Simulation summary

HISS gives Ba2FeO3 (No. 71) a mean atomic volume of 17.4 Å³/atom.
r2SCAN+D3(BJ) predicts that TiSn3S3Se5 (No. 156) (uniaxial strain ε = -0.8% along [1-100]) (remark: doubtful) has a calculated band gap of 0.54 eV.
r2SCAN+D3(BJ)-ATM predicts that Li2SnF6 (P-31m) (remark: without LO-TO splitting) has an ω_max(Γ) of 576 cm^-1.
r²SCAN gives MgCdSi2P4 (I-4) a ΔEf of -0.41 eV/atom.
PET-OMAD-S (machine-learned potential) predicts that CaMgGe (No. 186) has a ΔEf of -0.54 eV/atom.
r2SCAN+SOC predicts that YTi3 (Cmcm) (on the lattice of ScTi3) has a DOS within ~0.2 eV of EF of 0.863 states/eV per atom.
HSE06 gives Al5N2P2Sb (No. 160) (uniaxial strain ε = +0.75% along [11-20]) a mean atomic volume of 17.3 Å³/atom.
GFN1-xTB (tight binding) predicts that Al4P2AsSb (P3m1) has a K0 of 70 GPa.
HSE06 predicts that Cs2ZnSiTe4 (No. 121) has a calculated minimum vertical band gap of 2.396 eV.
AM05 gives CaLa2AuAl3Ge2 (No. 38) a DOS within ~0.2 eV of EF of 0.440 states/eV per atom.
PBEsol predicts that BaVNiSb2 (I-4m2) has a net spin moment of 0.22 μ_B/atom.
N12 predicts that Zr2Co (No. 139) has a lowest zone-centre optic mode frequency (negative when imaginary) of 134.8 cm^-1.
HSE06 gives Sc2Co2Al (No. 71) a K0 of 126 GPa.
r2SCAN+SOC predicts that LaOsH6 (No. 166) (at the lattice parameters of ThOsH6) has a net spin moment of 0.09 μ_B/atom.
HSEsol gives CdZrZnSn (No. 47) a calculated band gap of 0.00 eV.
PBEsol gives α-titanium a resistivity ρ at 300 K of 51.2 μΩ cm. In the lab, it shows a resistivity of 42 μΩ cm (293 K, handbook value).